Simulation summary

Q: What does PBEsol give for Ga3P2N [No. 36]?
A: The bulk modulus is 109 GPa.

Q: What does r2SCAN give for ZnCdHg2S3Se [No. 25]?
A: The bulk modulus is 60 GPa.

Task: estimate the PET-OMAD-S (machine-learned potential) result for Zr3WRu2Si3 [No. 38].
Answer: bulk modulus 185 GPa

Q: What does PBEsol give for Cd3HgS4 [No. 215]?
A: The bulk modulus is 61 GPa.

Q: What does PBEsol give for Bi [Im-3m]?
A: The bulk modulus is 60 GPa.
In experiments on Bi (R-3m), the bulk modulus is 32 GPa (298 K).

Q: What does PET-MAD-S 1.6 (machine-learned potential) give for L12 AgPd3?
A: The bulk modulus is 148 GPa.

Task: estimate the PET-OMAD-S (machine-learned potential) result for Nb8As5P3 [No. 1].
Answer: bulk modulus 165 GPa

Task: estimate the EAM (force field) result for TiMoAl6 [No. 12] (remark: doubtful: it relaxed to a cell whose proportions differ from the given one's by over 8%).
Answer: bulk modulus 51 GPa

Q: What does SevenNet-0 (machine-learned potential) give for rhombohedral LaAlO3 [R-3c]?
A: The bulk modulus is 173 GPa.
When it is measured, the bulk modulus is 190 GPa.

Task: estimate the r2SCAN+D3(BJ) result for Mg3I5Cl [No. 157].
Answer: bulk modulus 17 GPa

Q: What does PET-OMat-S (machine-learned potential) give for zinc-blende aluminum arsenide [No. 216]?
A: The bulk modulus is 67 GPa.
Experimentally, it has a bulk modulus of 77 GPa (zincblende).

Task: estimate the PET-OMat-S+D3(BJ) (machine-learned potential) result for Cd2ZnCl6 [No. 12].
Answer: bulk modulus 21 GPa

Task: estimate the PBEsol result for ScBiAlGaO6 [No. 146].
Answer: bulk modulus 161 GPa

Task: estimate the PET-OMAD-S (machine-learned potential) result for TaTi3Si4 [No. 47].
Answer: bulk modulus 141 GPa

Task: estimate the PBEsol result for Ga2Al2PNSb2 [No. 3].
Answer: bulk modulus 73 GPa

Q: What does PET-OMat-S (machine-learned potential) give for Ga5PAs2Sb2 [No. 160]?
A: The bulk modulus is 54 GPa.

Q: What does CHGNet 0.3.0 (machine-learned potential) give for ilmenite-type lithium niobate [No. 148]?
A: The bulk modulus is 66 GPa.
In the lab, LiNbO3 (R3c) shows a bulk modulus of 112 GPa.

Q: What does PET-OMAD-S (machine-learned potential) give for TaTi2Si3C6 [P3m1]?
A: The bulk modulus is 189 GPa.

Task: estimate the PET-OMat-S+D3(BJ) (machine-learned potential) result for Bi4AsTe4Br [C2/m].
Answer: bulk modulus 41 GPa

Task: estimate the SevenNet-l3i5 (machine-learned potential) result for HfVPt5NiSi8 [No. 6].
Answer: bulk modulus 159 GPa

Task: estimate the EAM (force field) result for ZrTa2Au [No. 40].
Answer: bulk modulus 160 GPa

Task: estimate the SevenNet-l3i5 (machine-learned potential) result for SnSiO4 [No. 4].
Answer: bulk modulus 7 GPa

Q: What does PBEsol give for CaCdZn2O4 [No. 38]?
A: The bulk modulus is 104 GPa.

Q: What does PET-MAD-S 1.6 (machine-learned potential) give for Zr2NbSiN2 [Cm]?
A: The bulk modulus is 118 GPa.

Task: estimate the PET-MAD-S 1.6 (machine-learned potential) result for Al5PAs3Sb [No. 160].
Answer: bulk modulus 65 GPa

Q: What does PET-MAD-S 1.6 (machine-learned potential) give for IrRh2Sn [I4/mmm]?
A: The bulk modulus is 217 GPa.

Q: What does PBE give for chalcopyrite BeSiAs2 [I-42d]?
A: The bulk modulus is 77 GPa.

Task: estimate the r2SCAN result for Ge3Si5 [Amm2].
Answer: bulk modulus 88 GPa

Task: estimate the PBEsol result for BaSrZrTiO6 [No. 216].
Answer: bulk modulus 173 GPa

Q: What does PBE+D3 give for CuAu-ordered Ga2AsP [P-4m2]?
A: The bulk modulus is 70 GPa.

Q: What does PET-OMAD-S (machine-learned potential) give for TiMo3C2N2 [P-3m1]?
A: The bulk modulus is 312 GPa.

Task: estimate the MACE-MPA-0 (machine-learned potential) result for antiperovskite Sr3PbO [Pm-3m].
Answer: bulk modulus 45 GPa